Simulation summary

[vdW-DF-C09] ordered Ta0.5Nb0.5N in P-6m2, no. 187: density of states at the Fermi level = 0.186 states/eV per atom, mean Fermi velocity = 4.549 10⁵ m/s
[DFT-r2SCAN] Cd2ISb in P-6m2, no. 187, at 0.5 GPa: density of states at the Fermi level = 0.294 states/eV per atom, mean Fermi velocity = 5.512 10⁵ m/s
[DFT-r2SCAN] ordered Ba0.5Sr0.5WO3 in P4/mmm, no. 123: density of states at the Fermi level = 0.314 states/eV per atom
[vdW-DF-cx] IrNiSi in F-43m, no. 216: density of states at the Fermi level = 0.787 states/eV per atom, mean Fermi velocity = 3.794 10⁵ m/s
[RPBE] C2SiW in P-4m2, no. 115: density of states at the Fermi level = 0.706 states/eV per atom, mean Fermi velocity = 4.010 10⁵ m/s
[revPBE] Cd3Pd3Sb2 in Pm, no. 6, +3% biaxial strain in the (010) plane: density of states at the Fermi level = 0.425 states/eV per atom
[DFT (LDA)] CaGa2 in I41/amd: density of states at the Fermi level = 0.526 states/eV per atom
[DFT-PBEsol] Ag4Sc in I4/m, no. 87, at 8 GPa: density of states at the Fermi level = 0.327 states/eV per atom
[DFT-r2SCAN] MnTe in Fm-3m, +1.5% biaxial strain in the (111) plane (remark: not the ground state): density of states at the Fermi level = 0.360 states/eV per atom, mean Fermi velocity = 6.258 10⁵ m/s, spin polarisation near the Fermi level = 17.31 %, largest spin moment on one atom = 4.408 μB [observed: unstrained MnTe (NiAs type, P63/mmc): ordered moment 5 μB (for Mn)]
[DFT-PBE] Au3CuSn4 in P-3m1, no. 164: density of states at the Fermi level = 0.346 states/eV per atom
[DFT-r2SCAN] SnGe in C2/m, +2.25% biaxial strain in the (001) plane, other dimensions held: density of states at the Fermi level = 0.484 states/eV per atom
[DFT-r2SCAN] AlEuGa2Pt in Imm2, no. 44: density of states at the Fermi level = 0.521 states/eV per atom, spin polarisation near the Fermi level = 31.35 %, largest spin moment on one atom = 6.721 μB
[DFT-PBE] CFe4SnTi2 in P4/mmm, no. 123: density of states at the Fermi level = 0.189 states/eV per atom
[BLYP] La2NiS6Zn in R-3, no. 148: density of states at the Fermi level = 0.360 states/eV per atom
[DFT (LDA)] ordered In0.125Al0.875 in R-3m, no. 166: density of states at the Fermi level = 0.403 states/eV per atom
[DFT-PBEsol] face-centered cubic cobalt: density of states at the Fermi level = 1.180 states/eV per atom, mean Fermi velocity = 3.755 10⁵ m/s, spin polarisation near the Fermi level = -74.88 %, shear modulus (Hill average) = 112.2 GPa, Young's modulus (Hill average) = 291.1 GPa, elastic constant C11 = 327.6 GPa [observed: Young's modulus 199.7 GPa (β (fcc), 298 K), C11 225 GPa (298 K); Co (P63/mmc): shear modulus 79 GPa]